Within r2SCAN, C2 N5 Ti6 Zr1 in Cm (-3% uniaxial deformation along [010]) is found to have an average volume per atom of 10.0 A^3/atom.
Within TPSS, C3 Hf4 In1 in P6_3/mmc is found to have an average volume per atom of 15.0 A^3/atom.
Eu4 O1 Sb2 in I4/mmm was studied in PBEsol, where its average volume per atom equals 26.7 A^3/atom.
Within SG4, epsilon-dititanium nitride ((100) biaxial strain, ε = +1.2%) is found to have an average volume per atom of 12.2 A^3/atom. As measured, unstrained Ti2N (P42/mnm) has a volume of 12.37 Å³/atom (diffraction).
Within rev-vdW-DF2, Nb2MoS2Se4 in P3m1 is found to have an average volume per atom of 21.1 A^3/atom.
Cu1 Ru2 Ti3 in P4/mmm was studied in r2SCAN, where its average volume per atom equals 14.4 A^3/atom.
YSi2 in P6/mmm (+1% uniaxial strain along [0001]) was studied in SevenNet-l3i5 (machine-learned potential), where its average volume per atom equals 19.4 A^3/atom. Experimentally, unstrained YSi2 (P6/mmm) has a volume of 17.53 Å³/atom (diffraction).
Within r²SCAN+D3(BJ), C8H6BrN in P-1 is found to have an average volume per atom of 11.4 A^3/atom. Measurements on it find a volume of 12.22 Å³/atom (296 K, diffraction).